DFT-r2SCAN run on Ce4Pt3GeIn2 (Amm2, orthorhombic) (remark: without LO-TO splitting) finished: highest phonon wavenumber at q = 0 (without LO–TO splitting) = 184 cm⁻¹
MACE-MPA-0 (machine-learned potential) run on IrCo5Ni (Cmmm, orthorhombic) finished: transverse wave speed c_T in a polycrystalline solid = 3.152 km s⁻¹, Θ_D (elastic) = 463.1 K
MACE-MPA-0 (machine-learned potential) run on Ni10Au2In3Bi (Pmmm) finished: E_form = 0.02 eV per atom
rev-vdW-DF2 run on Ti3VSe8 (P-3m1) finished: V/N = 21.0 Å3/atom
DFT-PBEsol run on WRuCo (P63/mmc, hexagonal) finished: V/N = 13.0 Å3/atom
r2SCAN+SOC run on CdS (R3m, rhombohedral), at 4.5 gigapascals finished: directionally averaged hole effective mass (harmonic mean) = 0.418 m_0; vs experiment: CdS (phase not stated) at ambient pressure: hole mass 0.81 m_e (1.7 K, cyclotron resonance)
optPBE-vdW run on AgCu2O4 (P-1, triclinic), P-1 ordering, 67% unlike pairs finished: calculated E_g = 0.00 eV
HSE06+D3 run on PS3F (Pc, monoclinic) finished: V/N = 24.0 Å3/atom
rSCAN run on half-Heusler TiPtGe, +0.75% axial strain in the [110] direction (remark: doubtful) finished: conduction-band effective mass = 0.56 m_0
DFT-HSE06 run on K2TlAs (Amm2, orthorhombic) finished: calculated E_g = 0.38 eV
GW (G₀W₀@r2SCAN) run on Ru2SiGe (P21), on the lattice of Fe2SiGe (remark: doubtful) finished: calculated E_g = 0.20 eV; vs experiment: unstrained RuSi0.5Ge0.5 (alloy, P213): band gap 0.2 eV (electrical transport)
DFT-r2SCAN run on NiFe3O6 (Cmmm, orthorhombic) finished: longest Fe–X distance (X = first-shell neighbor) = 1.947 Å